First-principles data

PBE gives cubic AlNi2Mo (Fm-3m, No. 225) an electronic density of states near the Fermi level (within about 0.2 eV) of 0.805 states/eV per atom and an average v_F of 3.329 10⁵ m/s.
r2SCAN predicts that GaS (Fm-3m) (on the lattice of GaSe) has an electronic density of states near the Fermi level (within about 0.2 eV) of 0.474 states/eV per atom.
PBEsol predicts that NbTaMo2 (Fm-3m) (-3% biaxial strain in the (001) plane, other dimensions held) has an electronic density of states near the Fermi level (within about 0.2 eV) of 0.547 states/eV per atom, an E_strained − E_unstrained of 57.39 meV per atom and a mean in-plane normal stress in the tension-positive convention of -19.57 GPa.
PBEsol gives Ti2CoCu (P4/mmm) (+1% uniaxial strain along [100]) an electronic density of states near the Fermi level (within about 0.2 eV) of 1.158 states/eV per atom, an average v_F of 2.683 10⁵ m/s, an E_strained − E_unstrained of 0.309 meV per atom and a uniaxial normal stress (compression negative) of 1.254 GPa.
PBE predicts that MoWN2 (P4/mmm) has an electronic density of states near the Fermi level (within about 0.2 eV) of 0.764 states/eV per atom and an average v_F of 5.225 10⁵ m/s.
revPBE predicts that tetragonal Cu2Ni (I4/mmm, No. 139) (remark: doubtful) has an electronic density of states near the Fermi level (within about 0.2 eV) of 0.669 states/eV per atom.
PBEsol predicts that tetragonal CrInSrO4 (I4mm, No. 107) (remark: not the ground state) has an electronic density of states near the Fermi level (within about 0.2 eV) of 0.256 states/eV per atom, a spin polarization P close to the Fermi level of 74.82 % and a largest single-site spin moment (m_max) of 2.459 μ_B.
LDA gives cubic ScSi3 (Pm-3m, No. 221) (in the unit cell of ScGa3) (remark: doubtful) an electronic density of states near the Fermi level (within about 0.2 eV) of 0.449 states/eV per atom and an average v_F of 6.994 10⁵ m/s.
LDA gives a two-dimensional crystal of ReWO6 (+4.8% in-plane biaxial strain) (remark: doubtful) an electronic density of states near the Fermi level (within about 0.2 eV) of 0.290 states/eV per atom.
WC predicts that tetragonal BiTb2O2 (I4/mmm, No. 139) (under biaxial strain of -3% in the (100) plane) has an electronic density of states near the Fermi level (within about 0.2 eV) of 2.356 states/eV per atom, a spin polarization P close to the Fermi level of -94.32 % and a largest single-site spin moment (m_max) of 5.862 μ_B.
PBE predicts that cubic TaBaO3 (Pm-3m, No. 221) has an electronic density of states near the Fermi level (within about 0.2 eV) of 0.246 states/eV per atom.
r2SCAN gives tetragonal Mo2W5 (I4/mmm, No. 139) (ε_biax = +2.4% in the (001) plane, all other strains zero) an electronic density of states near the Fermi level (within about 0.2 eV) of 0.475 states/eV per atom.
PBE predicts that Rh (Fm-3m) has an electronic density of states near the Fermi level (within about 0.2 eV) of 1.357 states/eV per atom and an average v_F of 5.903 10⁵ m/s.
SCAN gives hexagonal FeNi (P-6m2, No. 187) an electronic density of states near the Fermi level (within about 0.2 eV) of 0.704 states/eV per atom, an average v_F of 3.964 10⁵ m/s, a spin polarization P close to the Fermi level of -62.50 % and a largest single-site spin moment (m_max) of 2.753 μ_B. In the lab, FeNi (alloy, Fm-3m) shows an ordered moment of 2.6 μB (for Fe, neutron diffuse scattering).
PBEsol predicts that a two-dimensional crystal of Cr3Se4 has an electronic density of states near the Fermi level (within about 0.2 eV) of 0.457 states/eV per atom, a spin polarization P close to the Fermi level of 92.90 % and a largest single-site spin moment (m_max) of 3.285 μ_B.
optB88-vdW predicts that monoclinic SnHfP2I2 (Pm, No. 6) (under biaxial strain of -1% in the (100) plane) has an electronic density of states near the Fermi level (within about 0.2 eV) of 0.370 states/eV per atom, an E_strained − E_unstrained of 1.409 meV per atom and a mean in-plane normal stress in the tension-positive convention of -0.654 GPa.
SCAN predicts that rhombohedral InAgSTe (R3m, No. 160) has an electronic density of states near the Fermi level (within about 0.2 eV) of 0.316 states/eV per atom and an average v_F of 5.468 10⁵ m/s.
PBE gives Heusler Co2MnGe an electronic density of states near the Fermi level (within about 0.2 eV) of 0.313 states/eV per atom, an average v_F of 5.178 10⁵ m/s, a spin polarization P close to the Fermi level of 96.95 % and a largest single-site spin moment (m_max) of 2.931 μ_B. As measured, it has an ordered moment of 3.6 μB (L21, for Mn).
SCAN predicts that FeB-type TiSi (Pnma) (+3% biaxial strain in the (010) plane) has an electronic density of states near the Fermi level (within about 0.2 eV) of 0.330 states/eV per atom.
PBE predicts that BaSrTa2O6 (P4/mmm) has an electronic density of states near the Fermi level (within about 0.2 eV) of 0.252 states/eV per atom.
PBEsol gives GeSb2Te4 (R-3m) (-0.5% biaxial strain in the (0001) plane) (remark: doubtful) an electronic density of states near the Fermi level (within about 0.2 eV) of 0.325 states/eV per atom.
PBEsol predicts that FeMn2Ni (P4/mmm) (on the lattice of FePt2Ni) has an electronic density of states near the Fermi level (within about 0.2 eV) of 1.564 states/eV per atom, an average v_F of 2.071 10⁵ m/s, a spin polarization P close to the Fermi level of 7.56 % and a largest single-site spin moment (m_max) of 3.013 μ_B.
PBEsol gives monoclinic CdAuPdPt (P2/m, No. 10) an electronic density of states near the Fermi level (within about 0.2 eV) of 0.494 states/eV per atom and an average v_F of 5.842 10⁵ m/s.
PBEsol gives a sheet of TiSnSe4 (+1.5% biaxial strain in its plane) an electronic density of states near the Fermi level (within about 0.2 eV) of 0.215 states/eV per atom, an E_strained − E_unstrained of 3.931 meV per atom and an avg. in-plane σ_2D (tension > 0) of 1.088 N/m.
LDA gives AlWCo6 (P4/mmm) an electronic density of states near the Fermi level (within about 0.2 eV) of 1.197 states/eV per atom, a spin polarization P close to the Fermi level of -16.34 % and a largest single-site spin moment (m_max) of 0.337 μ_B.
SCAN predicts that trigonal SnEuN2 (P3m1, No. 156) (remark: doubtful) has an electronic density of states near the Fermi level (within about 0.2 eV) of 0.943 states/eV per atom and a spin polarization P close to the Fermi level of 89.35 %.
PBE predicts that La2Ni2Ga3Al (Amm2) (+3% biaxial strain in the (010) plane) has an electronic density of states near the Fermi level (within about 0.2 eV) of 0.741 states/eV per atom, an E_strained − E_unstrained of 18.70 meV per atom and a mean in-plane normal stress in the tension-positive convention of 4.478 GPa.
PBE predicts that trigonal ordered Si0.5Sn0.5 (P-3m1, No. 164) (remark: doubtful) has an electronic density of states near the Fermi level (within about 0.2 eV) of 0.291 states/eV per atom.
LDA predicts that cubic trivanadium silicide has an electronic density of states near the Fermi level (within about 0.2 eV) of 1.556 states/eV per atom.
LDA predicts that hcp Co (P63/mmc) has an electronic density of states near the Fermi level (within about 0.2 eV) of 0.942 states/eV per atom, a spin polarization P close to the Fermi level of -46.97 % and a largest single-site spin moment (m_max) of 1.561 μ_B. When it is measured, the ordered moment is 1.72 μB (for Co, 0 K, neutron diffraction).
WC gives Fe (Im-3m) (+1.6% biaxial strain in the (001) plane, other dimensions held) an electronic density of states near the Fermi level (within about 0.2 eV) of 0.936 states/eV per atom, an average v_F of 4.276 10⁵ m/s, a spin polarization P close to the Fermi level of 42.55 % and a largest single-site spin moment (m_max) of 2.078 μ_B. Experimentally, unstrained Fe (bcc, Im-3m) has an ordered moment of 2.2 μB (for Fe, 0 K, neutron diffraction).
PBEsol gives hexagonal InTi2N (P6_3/mmc, No. 194) an electronic density of states near the Fermi level (within about 0.2 eV) of 0.563 states/eV per atom.